Simulation summary

Crystal	Symmetry	System	measured	Theory	Remark	Result
Y3CF5	P-62m	at 6 GPa	-	r2SCAN meta-GGA	-	relative change in volume ΔV/V_0 -7.276 %
FeCo5	Cm	[001], [010] shear strain component = +3.6%	-	EAM (force field)	-	strain energy 2.128 meV atom⁻¹; shear stress τ 1.744 GPa
Ag6SnSb	Pmm2	-	-	rev-vdW-DF2	-	mean density of states in a window of roughly ±0.2 eV centred on E_F 0.247 states/eV per atom
Cd2MgS3	P3m1	biaxially strained by +1.2% in the (0001) plane	-	DFT (PBEsol)	-	computed energy band gap 1.46 eV
β-quartz SiO2	-	biaxially strained by +2% in the (11-20) plane	-	r2SCAN meta-GGA	-	strain component in the direction normal to (11-20) -2.043 %
Ga3AlAs4	Pm	biaxially strained by -1% in the (001) plane	-	DFT (PBEsol)	-	lattice constant a 6.870 Å; unit cell dimension b 3.975 Å; unit-cell parameter c 13.27 Å; calculated density 4.912 g/cm³; mean distance to the closest neighbouring atom 2.443 Å; shortest Ga–X distance (X in the first shell) 2.443 Å
NbMoN2	P-6m2	-	-	WC	-	mean density of states in a window of roughly ±0.2 eV centred on E_F 0.455 states/eV per atom; mean Fermi speed 4.798 10⁵ m/s
WSeTe	-	two-dimensional crystal, under an in-plane biaxial strain of +3%	-	DFT (PBE)	-	computed minimum vertical band gap 1.048 eV
Li2NbOsO6	R3	-1.6% biaxial strain in the (0001) plane	-	DFT (PBEsol)	doubtful	mean atomic volume 10.1 Å³ per atom
Sc2InGaO6	R3	-	-	DFT (PBE)	-	electron effective mass 0.38 m_e
MoNbCN	Pm	-	-	r2SCAN+rVV10	doubtful: it includes the strain energy of another functional's geometry	heat of formation -0.64 eV/atom
In3AlAs4	P3m1	-	-	HSE06 hybrid DFT	-	computed minimum vertical band gap 0.691 eV
LaLuO3	P3m1	-	-	DFT (PBE)	-	calculated density 8.168 g/cm³; mean distance to the closest neighbouring atom 2.279 Å; lattice constant a 3.764 Å; unit-cell parameter c 5.996 Å; average of the 4 shortest interatomic distances from the Lu site 2.186 Å
ScAlO3	R3c	+3% biaxial strain in the (0001) plane, other dimensions held	-	HSEsol	-	computed minimum vertical band gap 6.404 eV
cinnabar-type HgSe	P3221	+2.25% biaxial strain in the (0001) plane, other dimensions held	unstrained HgSe (F-43m): band gap 0.0 eV (zero-gap material)	DFT (PBE)	-	computed minimum vertical band gap 0.830 eV
CrCo4Si2	Pnma	-	-	DFT (PBE)	-	lattice constant a 4.884 Å; unit cell dimension b 3.739 Å; unit-cell parameter c 16.74 Å
wurtzite GaN	P63mc	+0.75% biaxial strain in the (0001) plane	unstrained GaN (P63mc): volume 11.52 Å³/atom (diffraction)	Stillinger-Weber (force field)	-	mean atomic volume 11.6 Å³ per atom
Mo2VN3	P-3m1	1.5 GPa	-	DFT (PBEsol)	-	mean density of states in a window of roughly ±0.2 eV centred on E_F 0.686 states/eV per atom
NbF5	I4/m	using the BiF5 cell parameters	-	PBE+D3(BJ)	-	shear modulus (VRH average) 10.89 GPa; VRH Young's modulus 24.56 GPa; C11 9.69 GPa; C12 5.05 GPa; C13 -3.23 GPa
WMo6	Fmmm	biaxially strained by +0.75% in the (001) plane	-	PET-OMat-S (machine-learned potential)	-	mean atomic volume 16.0 Å³ per atom
Hf3InN4	Pm-3m	-	-	DFT (PBEsol)	-	calculated density 12.46 g/cm³; mean distance to the closest neighbouring atom 2.274 Å; lattice constant a 4.549 Å; average of the 6 shortest interatomic distances from the In site 2.274 Å
TiCoSi	P-62m	-	-	DFT (PBEsol)	-	mean density of states in a window of roughly ±0.2 eV centred on E_F 0.748 states/eV per atom
Fe4Co3Ni	P4/mmm	+1.5% uniaxial strain parallel to [110]	-	EAM (force field)	-	strain energy 0.480 meV atom⁻¹; uniaxial stress (tension positive) 0.902 GPa
TaSiC2	R3m	-	-	r2SCAN+rVV10	-	computed energy band gap 0.00 eV